First-principles data

| Compound | Symmetry | System | Theory | Remark | Result | experimental value |
|---|---|---|---|---|---|---|
| PbGeSi6 | Cm | - | MACE-MPA-0 (machine-learned potential) | - | bulk modulus B_0 72 GPa | - |
| SnCdTe2 | P3m1 | - | rVV10 | - | lowest zone-center optical phonon frequency (negative if imaginary) 13.58 cm^-1 | - |
| cubic LiZnP | F-43m, No. 216 | - | PBEsol+D3 | - | volume 14.9 Å³ per atom | volume 16.08 Å³/atom (diffraction) |
| rhombohedral ordered MgS0.2Se0.2Te0.6 | R3m, No. 160 | -1.6% uniaxial strain along [0001] | r²SCAN | - | elastic strain energy 1.406 meV/atom; uniaxial stress σ (positive in tension) -0.933 GPa | - |
| Mo2PtPd3 | Pmm2 | - | r²SCAN | - | volume 14.9 Å³ per atom | - |
| orthorhombic V5Al | Cmmm, No. 65 | - | PET-MAD-S 1.6 (machine-learned potential) | - | bulk modulus B_0 153 GPa | - |
| monoclinic Tl2HfBr2I4 | C2/m, No. 12 | - | r²SCAN | without LO-TO splitting | top zone-centre optical mode 199 cm^-1 | - |
| rhombohedral Na3LuBr6 | R3, No. 146 | - | r²SCAN | - | lowest zone-center optical phonon frequency (negative if imaginary) 49.84 cm^-1 | - |
| CdPtH6 | R-3 | on the lattice of PdPtH6 | HSE06 | - | lowest zone-center optical phonon frequency (negative if imaginary) -27.51 cm^-1 | - |
| orthorhombic GeSiC | Imm2, No. 44 | - | PET-OMAD-S (machine-learned potential) | - | volume 14.1 Å³ per atom | - |
| CaFe2Al3 | P4/mmm | on the lattice of CaRu2Al3 | HSE06 | - | net magnetization 0.85 μ_B/atom | - |
| cubic AuCaBi | - | - | HSE06 | - | D(E) averaged from about 0.2 eV below to about 0.2 eV above E_F 0.073 states/eV per atom | - |
| tetragonal TiNbRu6 | P4/mmm, No. 123 | - | WC | - | calculated bandgap 0.00 eV | - |
| KLiMgSe2 | I-4m2 | - | QSGW | - | calculated lowest direct band-gap energy E_dir 4.844 eV | - |
| tetragonal Ag2LiAsSe4 | I-4, No. 82 | - | r2SCAN+D3(BJ) | - | heat of formation -0.33 eV per atom | - |
| BaCaTe2 | P4/mmm | - | RPA@r2SCAN | - | heat of formation -1.91 eV per atom | - |
| monoclinic K2H2Se | C2/c, No. 15 | on the lattice of K2H2Te | PBEsol+SOC | - | lowest zone-center optical phonon frequency (negative if imaginary) -131.2 cm^-1 | - |
| KLiCdO2 | C2/m | - | PBEsol | - | static dielectric constant ε_0 9.3 | - |
| tetragonal Mg3AuZn2 | P4/mmm, No. 123 | - | PET-MAD-S 1.6 (machine-learned potential) | - | second-order elastic constant C44 54.58 GPa; Poisson's ratio (Voigt–Reuss–Hill average) 0.298 | - |
| tetragonal ordered AlP0.75As0.25 | P-4m2, No. 115 | -1.6% uniaxial strain along [100] | OFR2 | - | volume 20.8 Å³ per atom | - |
| Cd3Ga3Te2SeI3 | P31m | - | rVV10 | - | hole effective mass (harmonic mean over directions) 0.258 m_e; arithmetic mean of the Voigt and Reuss shear moduli 11.30 GPa; Young's modulus (Voigt–Reuss–Hill average) 29.11 GPa; second-order elastic constant C11 49.32 GPa; second-order elastic constant C12 14.69 GPa | - |
| Ba4ZnCd | P2/m | - | SG4 | - | D(E) averaged from about 0.4 eV below to about 0.4 eV above E_F 1.004 states/eV per atom | - |
| tetragonal ZrIr2In | I4/mmm, No. 139 | - | r2SCAN+SOC | - | volume 17.1 Å³ per atom | - |
| zircon-type LuPO4 | I41/amd | +3% uniaxial strain along [001] | r²SCAN | - | avg. transverse strain ε_T -0.946 % | - |